First-principles data

crystal  symmetry  case  functional  volume per atom [Å^3/atom]  expt.
ScYN2  Cmmm, #65  -  r2SCAN meta-GGA  13.1  -
Cu3Au-type VIr3  -  at 3 GPa  MS2  13.5  VIr3 (Pm-3m) at ambient pressure: volume 13.83 Å³/atom (diffraction)
Cs2Rb2TeHI  Imm2, #44  -  DFT (PBEsol)  42.5  -
Ca3LaFe4C4  I4mm, #107  -  r2SCAN+SOC  16.3  -
InAl6N7  R3m  +0.5% uniaxial strain along [0001]  r2SCAN+D3(BJ)  11.0  -
LiAg2NbSe3S  Cm  -  r2SCAN meta-GGA  29.2  -
In5N2PAs2  R3m, #160  -  DFT (PBEsol)  22.1  -
ordered FrNaTe0.25Se0.75  I4mm, #107  -  r2SCAN meta-GGA  36.7  -